orthorhombic Co₂PtSnGe (Amm2) (at p = 6 GPa) was studied in MACE-MPA-0 (machine-learned potential), where its volume equals 16.4 Å³ per atom. In7GaSe5S3 (P3m1) (at 4.5 GPa) was studied in rVV10, where its volume equals 25.9 Å³ per atom. Within DFT (PBEsol), trigonal NbMo₂SiC₄ (P3m1) (P3m1 configuration, 10% heteroatomic pairs) is found to have a volume of 12.3 Å³ per atom. tetragonal TaFeRh₆ (P4/mmm) was studied in DFT (PBEsol), where its volume equals 13.8 Å³ per atom. Within DFT (r2SCAN), monoclinic RuAg₃Cu₄ (P2/m) is found to have a volume of 14.0 Å³ per atom. monoclinic NbVB₂ (P2₁/m) (P21/m configuration, 40% heteroatomic pairs) was studied in DFT (PBEsol), where its volume equals 10.1 Å³ per atom. hexagonal TaCoRu (P6₃/mmc) was studied in DFT (r2SCAN), where its volume equals 13.6 Å³ per atom. Within DFT (PBEsol), trigonal Hf₂Zr₂CN₃ (P3m1) ((0001)-plane biaxial strain: +3%) is found to have a volume of 12.4 Å³ per atom. Within PET-OMAD-S (machine-learned potential), rhombohedral LiNbN₂ (R3̄m) is found to have a volume of 12.3 Å³ per atom. C4H7N3S2 (P21/c) was studied in r2SCAN+D3(BJ) (remark: doubtful: the cells may differ in a second way, such as a distortion that only some of them made, so their differences needn't come from the stated change), where its volume equals 10.7 Å³ per atom. cubic PdPt₃In₄ (Im3̄m) was studied in HISS+SOC, where its volume equals 17.4 Å³ per atom. Within HSE06+D3, hexagonal HfClI₃ (P6₃mc) is found to have a volume of 49.3 Å³ per atom. cubic ordered Zr₀.₅Ti₀.₅Ir₃ (Fm3̄m) (uniaxial [001] strain of -1.6%) was studied in PET-MAD-S 1.6 (machine-learned potential), where its volume equals 14.8 Å³ per atom. Within DFT (PBEsol), triclinic Si₆CSn₄Ge (P1) (at p = 6 GPa) is found to have a volume of 20.8 Å³ per atom. Within DFT (r2SCAN), tetragonal DyMnSb₂ (P4/nmm) is found to have a volume of 25.1 Å³ per atom. Within PET-OMAD-S (machine-learned potential), Y3ScIn4 (Im-3m) is found to have a volume of 24.6 Å³ per atom. Within SG4, orthorhombic Ca₂Zn₄AlSn₃ (C222) is found to have a volume of 21.6 Å³ per atom. monoclinic Ni₃AlZn₂Ga (C2/m) ((010)-plane biaxial strain: -1.6%) was studied in PET-OMAD-S (machine-learned potential), where its volume equals 12.7 Å³ per atom. hexagonal NbC₂ (P6/mmm) was studied in MS-B86bl, where its volume equals 9.1 Å³ per atom. tetragonal Sr₃In₂O₅Te (P4/mmm) was studied in hybrid DFT (HSE06), where its volume equals 18.1 Å³ per atom. orthorhombic Ti₃TaCo₄Al₄ (Pmm2) ((001)-plane biaxial strain: +1%) was studied in EAM (force field) (remark: doubtful: it relaxed to a cell whose proportions differ from the given one's by over 8%), where its volume equals 15.0 Å³ per atom. In experiments on unstrained EuAg2Si2 (I4/mmm), the volume is 19.48 Å³/atom (diffraction). Within DFT (PBEsol), tetragonal EuAg₂Si₂ (I4/mmm) ((110)-plane biaxial strain: +1.6%) is found to have a volume of 19.0 Å³ per atom. Within MACE-MPA-0 (machine-learned potential), tetragonal Ni₉InSn₂ (P4/mmm) is found to have a volume of 12.9 Å³ per atom. Measurements on LuVO4 (I41/amd) find a volume of 12.80 Å³/atom (298 K, diffraction). scheelite-type LuVO₄ was studied in DFT (r2SCAN), where its volume equals 11.4 Å³ per atom. Within hybrid DFT (HSE06), monoclinic Ag₂Sb₂MnSe₆ (C2/m) is found to have a volume of 24.1 Å³ per atom. tetragonal CsRbPtH₄ (I4̄m2) was studied in optB88-vdW, where its volume equals 22.1 Å³ per atom. Within DFT (PBEsol), orthorhombic SrPbSnO₄ (Cmcm) is found to have a volume of 14.9 Å³ per atom. Experimentally, Sb2S3 (Pnma) at ambient pressure has a volume of 24.25 Å³/atom (173 K, diffraction). rhombohedral Sb₂S₃ (R3̄c) (at p = 0.5 GPa) was studied in hybrid DFT (HSE06), where its volume equals 28.1 Å³ per atom. Within PET-MAD-S 1.6+D3(BJ) (machine-learned potential), MgZn2HgS4 (I-4) is found to have a volume of 21.5 Å³ per atom. tetragonal YTaN₂O (P4mm) (at p = 10 GPa) was studied in hybrid DFT (HSE06), where its volume equals 12.6 Å³ per atom. In experiments on unstrained Sn (I41/amd), the volume is 27.05 Å³/atom (diffraction). Sn (Cmcm) (+1.5% biaxial strain in the (001) plane) was studied in hybrid DFT (HSE06), where its volume equals 38.7 Å³ per atom. tetragonal FeRuCu₂O₈ (I4̄) was studied in DFT (r2SCAN), where its volume equals 11.6 Å³ per atom.